First-principles data

Crystal  Space group  Case  Functional  Remark  CBM depth below vacuum [eV]  experiment
1T-platinum disulphide  P-3m1  2D sheet, thickness of 4 layers  HSE06@PBE  -  4.9  -
SnGeSe2  P21/m  2D sheet, thickness of 2 layers  rev-vdW-DF2  -  4.2  -
chalcopyrite AgGaS2  I-42d  (110) surface, 6.0 Å film  PBE+D3(BJ)  -  4.1  -
portlandite CaH2O2  -  2D sheet, 1L nanosheet  r2SCAN+D3(BJ)  -  0.8  -
Al2PSb (11-20) surface  R3m  film thickness 16.6 Å  PBE0@PBE  -  3.7  -
ScY2AlO6 (11-20) surface  P-6m2  film thickness 7.1 Å  HSEsol  -  1.5  -
β-trisilicon tetranitride (0001) surface  P63/m  film thickness 5.8 Å  HSE06@PBE  -  3.4  Si3N4 (amorphous): electron affinity = 2 eV
Mg2Pt3O8 (0001) surface  R-3m  film thickness 14.5 Å  PBE  -  5.3  -
SnGeSTe (11-20) surface  R3m  film thickness 8.2 Å  HSE06@PBE  -  3.8  -
hexagonal trisodium bismuthide (0001) surface  P63/mmc  film thickness 9.6 Å  HSE06  -  2.5  -
CdI2-type stannic selenide  -  2D sheet, thickness of 2 layers  PBE+D3  -  5.4  SnSe2 (P-3m1): electron affinity = 5.18 eV (n-type)
ScLuO3  -  thin (001)-oriented layer, ~12 Å thick, indexed on the ordered crystal's axes  PBE  -  2.1  -
In6Se3Te2S  Cm  2D sheet, thickness of 2 layers  HSE06@PBE  doubtful  4.1  -
Al5P4As  Imm2  (100) surface, 3.9 Å film  r²SCAN  -  3.6  -
PbTe  Fm-3m  (110) surface, 9.0 Å film  HSE06  -  3.7  PbTe (Fm-3m): electron affinity = 4.6 eV (photoemission)
Li2PdH4  I4/mmm  (101) surface, 3.7 Å film  PBEsol  -  3.3  -
GeSi2N4 (001) surface  P21/m  film thickness 13.6 Å  PBEsol+D3  -  4.1  -
cesium dichloroiodate (CsICl2)  R-3m  (11-20) face, film thickness 6.0 Å  PBE+D3  -  3.6  -
NbVO5 (100) surface  Pmn21  film thickness 7.4 Å  LAK  -  4.9  -
bismuth oxysulphide (Bi2O2S)  I4/mmm  (100) face, film thickness 7.6 Å  LDA  -  3.8  -
corundum-type gallium sesquioxide (10-11) surface  -  film thickness 6.2 Å  HSE06@PBE  -  4.7  Ga2O3 (β): electron affinity = 4 eV (bulk)
AlBNAs (11-20) surface  R3m  film thickness 6.5 Å  HSE06@PBE  -  3.4  -
zirconium(IV) oxide (ZrO2)  -  thin (100)-oriented layer, t ≈ 10 Å, outermost O atoms replaced with Se  HSE06@PBE  -  4.5  -
InAlN2 (11-20) surface  P3m1  film thickness 6.6 Å  PBEsol  -  4.4  -
MoSSe  Pnma  2D sheet, thickness of 4 layers  rVV10  -  4.3  -
Al2Si2O7  -  thin (001)-oriented layer, ~9 Å thick, indexed on the ordered crystal's axes  HSE06  -  1.7  -
chromium orthoniobate (CrNbO4)  I-4m2  (100) face, film thickness 7.7 Å  PBEsol  -  4.6  -
NbMo2ReS8  Pm  2D sheet, thickness of 2 layers  rev-vdW-DF2  doubtful  4.5  -
orthorhombic strontium tin oxide (001) surface  Pnma  film thickness 5.8 Å  PBE  -  3.3  -
CdHgS2  -  thin (11-20)-oriented layer, t ≈ 8 Å, outermost S atoms replaced with Te  revPBE  -  3.8  -
NaMo3S3 (0001) surface  P63/m  film thickness 4.4 Å  LDA  -  4.4  -
cubic stannous telluride (001) surface  -  film thickness 15.7 Å  HSE06  -  3.7  SnTe (cubic, Fm-3m): electron affinity = 4.5 eV (298 K)